Calculated properties

antifluorite Li₂O by DFT-LDA (remark: without LO-TO splitting) => highest zone-center phonon 567 cm-1 [measured: highest zone-centre phonon = 520 cm⁻¹ (antifluorite, powder, Raman spectroscopy)]
NiRhCu8 (P2/m) by r2SCAN meta-GGA (remark: without LO-TO splitting) => highest zone-center phonon 267 cm-1